DFT results

crystal; space group; system; experiment; functional; remark; average volume per atom [Å3/atom]
zinc-blende beryllium monosulfide; F-43m, #216; ε_[001] = +1.5%, uniaxial; -; DFT-LDA; -; 13.9
CuPt-ordered GaP0.5As0.5; -; -; -; BLYP; -; 23.9
ordered AlAs0.25P0.25Sb0.5; P1, #1; -; -; PET-OMat-S (machine-learned potential); -; 25.9
WMoPt3Al7; P312, #149; -4.5% (11-20) biaxial strain; -; r2SCAN meta-GGA; -; 14.4
MgSnO2; P4mm, #99; -; -; MACE-MPA-0+D3(BJ) (machine-learned potential); -; 17.1
BaSrTi2O6; Pmm2; +2.4% uniaxial strain along [001]; -; PET-MAD-S 1.6 (machine-learned potential); -; 12.7
ordered Ta0.5Nb0.5C; P-6m2, #187; -; -; DFT (PBEsol); -; 12.9
Hf8C3N3; Cm, #8; Cm ordered phase, 67% dissimilar pairs; -; r2SCAN meta-GGA; -; 13.6
ZrTa3C4; R-3m, #166; -; -; PET-MAD-S 1.6 (machine-learned potential); -; 11.6
CoAl2O4; Fd-3m; -; -; DFT (PBEsol); not the ground state; 9.5
Hf2Ta2NbC5; R-3m; -1% biaxial strain in the (0001) plane; -; DFT (PBEsol); -; 11.3
Nb3VO8; Cmmm, #65; ε_[001] = +2.4%, uniaxial; -; r2SCAN meta-GGA; -; 11.6
cubic perovskite barium metagermanate; -; under 2 GPa pressure; -; DFT-LDA; -; 11.5
Cd3Zn3SeTe5; Cm; -; -; DFT (PBEsol); -; 30.0
ordered NiGe0.5Si0.5; P21, #4; -2% (001) biaxial strain; -; PET-OMat-S (machine-learned potential); -; 12.3
Li2Co3TaO8; R-3m; -1% uniaxial strain along [0001]; -; DFT (PBEsol); -; 9.5
Mg2Co3Pt3C2; P-4m2, #115; -; -; r2SCAN meta-GGA; -; 12.8
ordered Mg0.5Zn0.5O; P3m1, #156; -; -; DFT-LDA; -; 11.5
SnGa7; R3, #146; -; -; DFT (PBE); -; 20.5
α′-FeCo; -; -; volume = 11.66 Å³/atom (diffraction); DFT-LDA; -; 10.6
CoV2Se4; C2/m, #12; ε_[100] = +2%, uniaxial; -; r2SCAN meta-GGA; -; 17.0
Li7Sn2; Cmmm, #65; ε_[010] = +0.5%, uniaxial; unstrained Li7Sn2 (Cmmm): volume = 17.84 Å³/atom (diffraction); r2SCAN+rVV10; -; 17.7
SrPbAsBr; Pmm2, #25; -; -; PET-MAD-S 1.6+D3(BJ) (machine-learned potential); -; 42.8
CdSc2O4; I-4, #82; under 4 GPa pressure; -; DFT (PBEsol); -; 15.9
ordered MgS0.5Se0.5; R-3m, #166; -; -; vdW-DF-cx; -; 19.0
InAl5N3As3; P3m1, #156; -; -; DFT (PBE); -; 17.0
Nb3WO8; Cmmm; at 12 GPa; -; DFT (PBEsol); -; 11.0
CaMg4La; F-43m, #216; -; -; DFT (PBEsol); -; 27.4
InAlAsN; Pmm2, #25; +0.75% (001) biaxial strain; -; PET-OMAD-S (machine-learned potential); doubtful: it relaxed to a cell whose proportions differ from the given one's by over 8%; 18.3
Ga2AlAs3; Cm; Cm order with 44% unlike pairs; -; DFT (PBE); -; 23.7
ordered Ca0.5Sr0.5TiO3; P4mm, #99; -; -; DFT (PBEsol); -; 11.7
CdHg3Zn2O6; P3m1, #156; -; -; SevenNet-l3i5 (machine-learned potential); -; 16.1